First-principles data

The (110) surface of MnCo4Pd (P2/m) (8.9 Å film) was studied in HSE06 (remark: doubtful: it includes the strain energy of another functional's geometry), where its surface energy per unit area equals 1.48 J m⁻².
The (010) surface of Ag2GeS3 (P21/c) (9.7 Å film) was studied in r²SCAN, where its surface energy per unit area equals 0.24 J m⁻².
Within GAM, the (0 0 1) surface of Ca-Ir-Zn compound Ca4IrZn (C2/c, No. 15) (11.0 Å thick film) is found to have an E_vac − E_F of 2.83 eV.
Within PBEsol, the (1 1 0) surface of Y-Rh-Ag compound Y3Rh2Ag (P4/mmm, No. 123) (9.6 Å thick film) is found to have a density of electronic states g(E) within roughly 0.2 eV on either side of the Fermi level of 0.625 states/eV per atom.
Within PBEsol, the (1 0 1) surface of Ca-Ir-Zn compound CaIr2Zn4 (I4/mmm, No. 139) (12.3 Å thick film) is found to have an E_vac − E_F of 4.80 eV.
ordered Hg0.5Zn0.5S (Pna2_1, No. 33) was studied in HISS, where its calculated energy band gap equals 2.16 eV.
Within HISS, the (1 1 0) Al2NP surface (Pmc2_1, No. 26) (6.0 Å thick film) is found to have an electron affinity (EA) of 2.95 eV.
Within PBEsol, a substitutional Ba impurity at the K site in potassium lanthanum tantalum oxide KLa2TaO6 (R3, No. 146) (site fraction 1/4) is found to have a total magnetic moment per cell of 0.926 μ_B and a largest atomic spin magnetic moment of 0.187 μ_B.
Within r²SCAN, Bi substituting for In in AgInTe2 (I-42d) (1 in 10) is found to have a calculated largest energy gap near the Fermi level of 0.744 eV and a calculated gap between the highest occupied and lowest unoccupied levels of 0.744 eV. As measured, undoped AgInTe2 (I-42d) has a band gap of 0.96 eV.
Within HSE06, a neutral Fe-site vacancy (site 2 of 3) in lithium niobium iron oxide Li4NbFe3O12 (P2, No. 3) (40-atom cell, chemical potentials of the pure elements) (remark: not the ground state; doubtful: it includes the strain energy of another functional's geometry) is found to have a defect formation enthalpy ΔH_f of 10.03 eV.
Within GAM, Sc5Bi4Te (I4/m) is found to have a density of electronic states g(E) within roughly 0.4 eV on either side of the Fermi level of 0.389 states/eV per atom.
Within GW (G₀W₀@r2SCAN), Ag2HgGeTe3S (P1, No. 1) is found to have a calculated energy band gap of 0.82 eV.
The (001) surface of LaNiAu2 (Cmcm) (15.0 Å film) was studied in BLYP, where its density of electronic states g(E) within roughly 0.2 eV on either side of the Fermi level equals 0.488 states/eV per atom.
Ru4Al5Ge (Cmmm) was studied in PET-OMat-S (machine-learned potential), where its isotropic aggregate V_S equals 3.431 km/s and its Debye temperature from elastic wave velocities equals 474.4 K.
The (110) surface of Zr4ZnIn (C2/m) (14.5 Å film) was studied in HISS, where its density of electronic states g(E) within roughly 0.2 eV on either side of the Fermi level equals 0.410 states/eV per atom.
Within HSE06, a neutral La vacancy (site 2 of 2) in La2ScZrAs4 (P2/m) (32-atom cell, from the pure elements) (remark: doubtful: it includes the strain energy of another functional's geometry) is found to have a defect formation enthalpy ΔH_f of 4.83 eV.
Au3Zn5Cu3 (Cm) was studied in PET-OMat-S (machine-learned potential), where its isotropic aggregate V_S equals 1.468 km/s and its Debye temperature from elastic wave velocities equals 202.1 K.
Within r²SCAN, the La-Pt-Au-Al compound La2PtAu3Al4 (P-4m2, No. 115) is found to have a lattice parameter a of 4.435 Å and a lattice parameter c of 10.41 Å.
Within HSE06, the yttrium gallium selenide Y3GaSe6 (Cmc2_1, No. 36) is found to have a calculated energy band gap of 2.42 eV.
the Ru-Pt-Al compound Ru2PtAl3 (Cmmm, No. 65) was studied in PBEsol, where its density of electronic states g(E) within roughly 0.4 eV on either side of the Fermi level equals 0.368 states/eV per atom.
The (001) surface of HfW2TiO8 (Immm) (3.4 Å film) was studied in PBEsol+DMFT, where its calculated energy band gap equals 0.00 eV.
SrMg5Te5Se (Cm, No. 8) was studied in PBEsol, where its formation enthalpy equals -1.01 eV/atom.
Within LDA, a neutral Mg-site vacancy (next to 3 S and 1 Se) in ordered Mg0.5Cd0.5S0.75Se0.25 (R3m, No. 160) (supercell size: 32 atoms) (remark: doubtful) is found to have a total magnetic moment per cell of 0.000 μ_B.
Within WC, a substitutional Sn impurity at the Zn site in Sr-Au-Zn compound SrAu3Zn2 (P6/mmm, No. 191) (site fraction 1/12) is found to have a density of electronic states g(E) within roughly 0.4 eV on either side of the Fermi level of 0.390 states/eV per atom.
HfCo2Ga5 (I4/mmm) was studied in PBEsol+DMFT, where its calculated energy band gap equals 0.00 eV.
Within LDA, Cd3Zn3S4Se2 (C2, No. 5) is found to have an effective mass of electrons of 0.09 m_0.
The (1 0 0) surface of rubidium nickel chloride Rb2NiCl5 (I4mm, No. 107) (17.6 Å thick film) was studied in HISS, where its largest atomic spin magnetic moment equals 1.064 μ_B.
A two-dimensional crystal of chromium aluminum selenide CrAlSe3 (P2_1/m, No. 11) (1L) was studied in TASK, where its largest atomic spin magnetic moment equals 3.466 μ_B.
The (11-20) surface of La2LuScO6 (P-6m2) (7.5 Å film) was studied in SevenNet-0 (machine-learned potential), where its surface energy per unit area equals 0.87 J m⁻².
Within PBEsol, Rh4Ni3Ge (I4/mmm) is found to have a density of electronic states g(E) within roughly 0.4 eV on either side of the Fermi level of 1.376 states/eV per atom, a spin polarization P close to the Fermi level of -7.84 % and a largest atomic spin magnetic moment of 0.462 μ_B.
Zn substituting for Fe in FeNiGa2 (P4/mmm) (1 in 8) was studied in PBEsol+DMFT, where its max. long-lived d moment (PM state) equals 0.861 μ_B and its max. instantaneous d moment equals 1.908 μ_B.
Within r²SCAN, a substitutional Ga impurity at the Sn site in barium titanium tin oxide Ba3TiSn2O9 (P-3m1, No. 164) (site fraction 1/4) is found to have a lattice parameter a of 5.756 Å, a lattice parameter c of 7.056 Å, a mean distance between the dopant and its 6 nearest neighbours of 2.029 Å and a relative variation of the volume per atom of -1.325 %.